Tl4ZrO4 (space group P42/m) by HSE06 hybrid DFT => theoretical lowest direct bandgap 2.18 eV
Cs2S (space group P63/mmc) by HSE06+D3 => theoretical lowest direct bandgap 3.15 eV, volumetric mass density 3.90 g/cm3, E_hull (compound itself excluded from the hull) 211 meV/atom [experiment: Cs2S (Pnma): density 4.19 g/cm³ (direct density measurement)]
CsF6FeNa2 (space group #12) by r2SCAN+U => V/N 19 Å³/atom
Al4C4Gd (space group #164) by r2SCAN meta-GGA => maximum on-site magnetic moment 6.90 μB, volume magnetization μ_0M 0.65 T, magnitude of the spin polarisation of the Fermi-level density of states 32 %, magnetic energy difference ΔE = E_other − E_FM (lowest-energy other order) 10 meV per magnetic atom
I6Li2Zr (space group #162) by r2SCAN+rVV10 => net magnetization 0.0 μ_B/atom
Ir3Np2Sc (space group #194) by r2SCAN meta-GGA => ΔE_f -0.8 eV per atom
TiSn2O4 (space group P42/mbc) by r2SCAN+rVV10 => volumetric mass density 5.47 g/cm3, E_hull (compound itself excluded from the hull) 28 meV/atom, cohesive energy 5.58 eV per atom
Cl3LiSn (space group #161) by r2SCAN+rVV10 => net magnetization 0.0 μ_B/atom
F9Pd2PtRb3 (space group #164) by r2SCAN meta-GGA => volumetric mass density 5.73 g/cm3, E_hull (compound itself excluded from the hull) 110 meV/atom, cohesive energy 3.64 eV per atom
InGeTe3 (space group R-3) by r2SCAN+rVV10 => volumetric mass density 5.93 g/cm3, E_hull (compound itself excluded from the hull) -28 meV/atom, cohesive energy 3.09 eV per atom
CoIn5La (space group #123) by r2SCAN meta-GGA => ΔE_f -0.3 eV per atom
BIrS3 (space group #148) by r2SCAN meta-GGA => net magnetization 0.0 μ_B/atom
ClIn (space group #129) by r2SCAN+rVV10 => V/N 28 Å³/atom [experiment: ClIn (P213): volume 29.56 Å³/atom (diffraction)]
NaO4PZn (space group #63) by DFT (PBEsol) => V/N 12 Å³/atom [experiment: NaO4PZn (P21/c): volume 12.75 Å³/atom (diffraction)]
F6NiPdRb2 (space group #123) by r2SCAN linear response => energy width of the spin-wave dispersion from a linear-response (LR) calculation 367 meV, Weiss constant θ from linear-response J_ij -627 K, spin-wave velocity v_sw from linear-response theory 66.8 km/s
AlInMnSe4 (space group #82) by r2SCAN+rVV10 => net magnetization 0.0 μ_B/atom